| Formula | Space group | System | Method | Volume [Å³ per atom] | expt. |
|---|---|---|---|---|---|
| HfNbV₂O₈ | C2/m | FM state | DFT (PBE) | 11.3 | - |
| Pt₃NiGe₂Si₂ | Pm | biaxial ε_∥ = -1.5%, (001) plane | DFT (PBE) | 15.2 | - |
| Na2MoO4 | Fd-3m | -1% uniaxial strain along [001] | r2SCAN meta-GGA | 13.2 | unstrained Na2MoO4 (Fd-3m): volume = 13.50 Å³/atom (298 K, diffraction) |
| Y₃Ga₂Al₃N₈ | Pm | - | DFT (PBEsol) | 13.1 | - |
| ordered Sn₀.₅Si₀.₅O₂ | Imm2 | - | MACE-MPA-0+D3(BJ) (machine-learned potential) | 20.5 | - |
| MoRu5 | Cm | - | r2SCAN meta-GGA | 13.9 | - |
| ordered Zr₀.₅Ti₀.₅S₂ | P3̄m1 | - | PBE+D3(BJ) | 19.9 | - |
| Ag₂AuSn | F4̄3m | - | DFT (PBEsol) | 18.5 | - |